Simulation summary

compound; space group; system; experiment; functional; remark; result
Co₄NiAg₃; Cmmm; -; -; DFT-PBEsol; -; compression modulus 175 GPa
LiBaP; P6̄m2; (112̄0) surface plane, film 8.7 angstroms in thickness; -; HISS; -; theoretical band gap 1.28 eV
double perovskite Sr₂CoOsO₆; I4/m; (100) surface plane, film 8.2 angstroms in thickness; -; DFT-PBEsol; doubtful; "density of states within about 0.2 eV of the Fermi energy 0.594 states/eV per atom; spin polarization ratio near the Fermi energy -40.08 %; maximum local spin moment 2.333 μB"
Pd₂Au₃Sn₂; C2/m; (100) surface plane, film 4.6 angstroms in thickness; -; hybrid DFT (HSE06); -; theoretical band gap 0.00 eV
K5PdO2Br; P4/mmm; neutral K interstitial, 36-atom cell; -; DFT (r2SCAN); -; maximum atomic displacement in the host lattice 0.285 Å
ordered MoSe₁.₅Te₀.₅; C2/m; 2D slab, 1L; -; HSE06+D3; doubtful; ionization potential (IP) 5.81 eV
ordered Cs₀.₅Rb₀.₅CdSb₀.₂₅As₀.₇₅; I4mm; -; -; hybrid DFT (HSE06); -; V/N 32.6 Å^3/atom
CuAg₃Cd₂Si₂Te₈; C2; -; -; WC; doubtful: it includes the strain energy of another functional's geometry; enthalpy of mixing ΔH_mix from the I4̄2m end members Cu₂CdSiTe₄ and Ag₂CdSiTe₄ 2.226 meV atom⁻¹
TiNbCN; C2/m; Mn substituting for Ti (next to 5 C and 1 N), 1 in 12; -; hybrid DFT (HSE06); doubtful: it includes the strain energy of another functional's geometry; energy of substitution 3.36 eV
Au₄Sn₃Sb; Pmm2; -; -; DFT (r2SCAN); -; "mass density 11.80 g/cc; mean nearest-neighbor separation 2.803 Å; avg. distance from Sn to its 7 NNs 3.011 Å"
TiSi; Cmmm; neutral Si vacancy, 32-atom cell; -; r2SCAN+rVV10; -; density of states within about 0.4 eV of the Fermi energy 0.601 states/eV per atom
Sr₂Ag₄ZnSn₃; P4̄m2; -; -; DFT (r2SCAN); -; "lattice parameter a 4.642 Å; lattice parameter c 11.37 Å"
alpha-cobalt metal; P6₃/mmc; -; a = 2.51, c = 4.09 Å (hcp, 298 K), density 8.9 g/cm³ (α, hcp, 293 K); DFT-PBEsol; -; "lattice parameter a 2.452 Å; lattice parameter c 3.961 Å; mass density 9.489 g/cc; mean nearest-neighbor separation 2.435 Å; shortest nearest-neighbor distance 2.435 Å"
CrAuSe₄; P2/m; Nb_Cr center, on 1 of 4 sublattice sites; -; r2SCAN+rVV10; doubtful: it includes the strain energy of another functional's geometry; energy of substitution 0.28 eV
V₂PdCu; P4/mmm; -; -; DFT (LDA); -; density of states within about 0.4 eV of the Fermi energy 1.048 states/eV per atom
Sr₃LaPd₄; P4/mmm; neutral V_Sr center (8-fold site), 32-atom supercell; -; DFT (r2SCAN); -; "average displacement of first-nearest-neighbor atoms away from the defect site 0.322 Å; maximum atomic displacement in the host lattice 1.431 Å"
Mg₂LaY₂; Cmcm; (001) surface plane, film 5.5 angstroms in thickness; -; HSE12s; -; density of states within about 0.2 eV of the Fermi energy 1.034 states/eV per atom
MgCuP; P4/nmm; -; -; WC; -; compression modulus 99 GPa
AuCuIn₂Te₄; I4̄; -; -; optB88-vdW; -; formation energy -0.28 eV atom⁻¹
PdSe6Br2; P-1; -; a = 4.395, b = 7.605, c = 7.992 Å (X-ray diffraction, on the paper's own axes); r2SCAN+D3(BJ); -; "lattice parameter a 4.398 Å; lattice parameter b 7.591 Å; lattice parameter c 8.018 Å"
Mo₂Ru₃Si₃Ge₂; P2/m; -; -; r2SCAN+SOC; -; density of states within about 0.4 eV of the Fermi energy 0.592 states/eV per atom
ZrCu₅Al₇; C2; neutral V_Al center (next to 7 Al, 6 Cu and 1 Zr), 26-atom cell, chemical potentials of the pure elements; -; DFT-PBEsol; -; energy of formation 1.83 eV
Pb₂SnSe₃; C2/m; -; -; DFT-PBEsol; -; V/N 27.7 Å^3/atom
Hf₂WGa₂; P4/mbm; (100) surface plane, film 10.3 angstroms in thickness; -; DFT (r2SCAN); -; surface formation energy 2.61 J/m2